BaH2 (space group Pnma) by PBEsol → mass density 4.326 g cm⁻³, mean distance to the closest neighbouring atom 2.639 Å, cell length a 6.695 Å, b 4.119 Å, unit-cell parameter c 7.758 Å, ⟨d⟩ from the Ba site to its 9 NNs 2.754 Å [measured: density 4.21 g/cm³ (C29), a = 6.782, b = 4.16, c = 7.843 Å (orthorhombic cotunnite-type, 298 K, Pnma setting, neutron powder diffraction, on the paper's own axes)]
MoWS6 (space group P4mm) by PBEsol → mass density 3.391 g cm⁻³, mean distance to the closest neighbouring atom 2.206 Å, cell length a 6.295 Å, unit-cell parameter c 5.835 Å, average distance from the S site to the atoms in its nearest-neighbour shell 2.265 Å
beta-Nb2N (space group P-31m) by PBEsol → mass density 8.400 g cm⁻³, mean distance to the closest neighbouring atom 2.145 Å, cell length a 5.258 Å, unit-cell parameter c 4.949 Å, ⟨d⟩ from the Nb site to its 3 NNs 2.147 Å [measured: a = 5.267, c = 4.988 Å (β); Nb2N (phase not stated): density 8.31 g/cm³ (X-ray)]
monoclinic Al5InN6 (space group Cm, no. 8) by r²SCAN → mass density 4.133 g cm⁻³, mean distance to the closest neighbouring atom 1.904 Å, cell length a 11.63 Å, b 3.166 Å, unit-cell parameter c 7.533 Å, β (conventional cell) 104.8 deg
rhombohedral FeO6RuTi2 (space group R3, no. 146) by PBEsol → mass density 6.051 g cm⁻³, mean distance to the closest neighbouring atom 1.934 Å, cell length a 4.781 Å, unit-cell parameter c 14.50 Å, ⟨d⟩ from the Ti site to its 6 NNs 1.994 Å
tetragonal Ba2NbO6Sc (space group P4/mmm, no. 123) by PBEsol → mass density 6.112 g cm⁻³, mean distance to the closest neighbouring atom 2.162 Å, cell length a 4.092 Å, unit-cell parameter c 8.251 Å, ⟨d⟩ from the Sc site to its 6 NNs 2.095 Å
Mg2AuSn (space group F-43m) by r²SCAN → mass density 7.346 g cm⁻³, mean distance to the closest neighbouring atom 2.990 Å, cell length a 6.906 Å, ⟨d⟩ from the Mg site to its 8 NNs 2.990 Å
SnSiO4 (space group I41md) by PBEsol → mass density 5.823 g cm⁻³, mean distance to the closest neighbouring atom 1.810 Å, cell length a 6.381 Å, unit-cell parameter c 5.905 Å, ⟨d⟩ from the Sn site to its 6 NNs 2.033 Å
cubic B3InP4 (space group P-43m, no. 215) by PBE → mass density 3.757 g cm⁻³, mean distance to the closest neighbouring atom 2.107 Å, cell length a 4.930 Å, ⟨d⟩ from the In site to its 4 NNs 2.362 Å
cubic AgCl6InKRb (space group F-43m, no. 216) by r²SCAN → mass density 3.321 g cm⁻³, mean distance to the closest neighbouring atom 2.767 Å, cell length a 10.38 Å, ⟨d⟩ from the Ag site to its 6 NNs 2.670 Å
monoclinic Al3GaS6 (space group Cm, no. 8) by r²SCAN → mass density 3.022 g cm⁻³, mean distance to the closest neighbouring atom 2.284 Å, cell length a 15.35 Å, b 3.609 Å, unit-cell parameter c 6.980 Å, β (conventional cell) 102.9 deg
cubic BiHfNaO6Ti (space group F-43m, no. 216) by r²SCAN → mass density 7.375 g cm⁻³, mean distance to the closest neighbouring atom 2.118 Å, cell length a 7.933 Å, ⟨d⟩ from the Bi site to its 12 NNs 2.805 Å